First-principles data

## dolomite CaMg(CO3)2
HSEsol results
calculated minimum direct band gap: 7.71 eV

## Sr2Si5N8 (space group Pmn21, orthorhombic)
B3LYP results
calculated minimum direct band gap: 4.89 eV
measured: band gap 4.68 eV (orthorhombic, powder, diffuse reflection spectroscopy)

## Sr4V2O4(Se2O5)(SeO3)4 (space group Fdd2, orthorhombic), structure from r2SCAN relaxation
CAM-B3LYP results
calculated minimum direct band gap: 7.30 eV
measured: band gap 2.66 eV (powder, UV-vis diffuse reflectance)

## Rb2CuVS4 (space group Fddd, orthorhombic)
B3LYP results
calculated minimum direct band gap: 2.92 eV

## KB3O5 (space group P21/c, monoclinic)
BEEF-vdW results
calculated minimum direct band gap: 5.16 eV

## n = 2 Ruddlesden–Popper Sr3Ti2O7
PBE0 results
calculated minimum direct band gap: 4.50 eV

## argyrodite (Ag8GeS6), structure from r2SCAN relaxation
CAM-B3LYP results
calculated minimum direct band gap: 4.23 eV
measured: band gap 1.4 eV (single crystal)

## cooperite (PtS), structure from r2SCAN relaxation
HSE06 with spin-orbit coupling results
calculated minimum direct band gap: 1.66 eV
measured: band gap 0.64 eV (tetragonal, B17, polycrystal, thermal gap, p-type)